tetragonal Mn3AuN (No. 115)
functional: MACE-MPA-0 (machine-learned potential)
remark: doubtful
Θ_D (elastic): 382.5 K

rhombohedral GeBi2Se4 (No. 166), under 1 GPa pressure
functional: RS-DDH
calculated bandgap energy: 0.53 eV

Gd2AsN (P4/mmm)
functional: r2SCAN
DOS near E_F (about ±0.2 eV): 0.047 states/eV per atom
spin polarisation in the vicinity of the Fermi level: 80.61 %
largest single-site spin moment (m_max): 6.795 μB

tetragonal Hf4RhAg (No. 123)
functional: HSE06
V/N: 19.8 A^3/atom

Pt4AgTiCu4 (Pmmm), -4.5% biaxial strain in the (100) plane, other dimensions held
functional: PBEsol
remark: without LO-TO splitting
highest Γ-point phonon frequency: 312 cm⁻¹

CsRb2InBr3Cl (Pm), +1.6% biaxial strain in the (001) plane
functional: sX-LDA
calculated bandgap energy: 3.60 eV

fluorite-type LuH2
functional: PBEsol
DOS near E_F (about ±0.4 eV): 0.191 states/eV per atom
Drude plasma energy ħω_p averaged over directions: 5.145 eV
directionally averaged resistivity–mean free path product: 13.69 10⁻¹⁶ Ω m²

trigonal CrGa2Se4 (No. 164), fixed CrGa2S4 cell
functional: PBEsol
DOS near E_F (about ±0.2 eV): 0.440 states/eV per atom
spin polarisation in the vicinity of the Fermi level: 53.14 %
largest single-site spin moment (m_max): 3.591 μB

tetragonal Be2CuGaS4 (No. 121)
functional: HSE06
calculated bandgap energy: 3.41 eV

cubic Cu3AsS4 (No. 215), ε = +2% along [110], all other strain components zero
functional: PBEsol
remark: without LO-TO splitting
highest Γ-point phonon frequency: 321 cm⁻¹

monoclinic Ti2Pd3 (No. 12)
functional: MACE-MPA-0 (machine-learned potential)
lowest zone-centre optic mode frequency (negative when imaginary): 110.8 cm⁻¹

cubic MoIr3 (No. 221)
functional: MACE-MPA-0 (machine-learned potential)
V/N: 14.6 A^3/atom
experiment: MoIr3 (P63/mmc): volume 14.29 Å³/atom (diffraction)

tetragonal FeAl3 (No. 136)
functional: r2SCAN+rVV10
calculated E_g (direct): 0.869 eV

SiO2 (C2), +1.5% uniaxial strain along [100]
functional: LDA
V/N: 16.5 A^3/atom
experiment: unstrained SiO2 (P3121): volume 12.62 Å³/atom (diffraction)

Mg2Si (Fm-3m), +1.2% uniaxial strain along [001]
functional: LDA
lowest zone-centre optic mode frequency (negative when imaginary): 263.8 cm⁻¹

tetragonal ordered Ba0.25Ca0.75Te (No. 123)
functional: r2SCAN
calculated E_g (direct): 1.890 eV

Mg3Cu2In (P4/mmm), -1.5% biaxial strain in the (001) plane
functional: HSE06
remark: doubtful: this method may have relaxed the cell to another structure than the given one; without LO-TO splitting
highest Γ-point phonon frequency: 250 cm⁻¹

cubic SrLaInSn (No. 216)
functional: PET-OMat-S (machine-learned potential)
V/N: 31.9 A^3/atom

In2Al2N3As (Pm), -2% biaxial strain in the (001) plane
functional: r2SCAN
DOS near E_F (about ±0.2 eV): 0.111 states/eV per atom
ΔE vs. the undeformed cell: 9.062 meV/atom
mean in-plane normal stress in the tension-positive convention: -4.830 GPa

cubic Y2CuGa (No. 225)
functional: r2SCAN
cell length a: 7.058 Å
theoretical density: 5.876 g/cm³
mean nearest-neighbour distance: 3.056 Å

monoclinic CrIr2 (No. 12)
functional: r2SCAN
V/N: 13.7 A^3/atom

rhombohedral ScGaZnO4 (No. 160)
functional: TASK
calculated E_g (direct): 3.877 eV

tetragonal CuAlBr4 (No. 82)
functional: LDA
bulk modulus K: 17 GPa

rhombohedral Zn3MoO6 (No. 148)
functional: r2SCAN+rVV10
V/N: 10.8 A^3/atom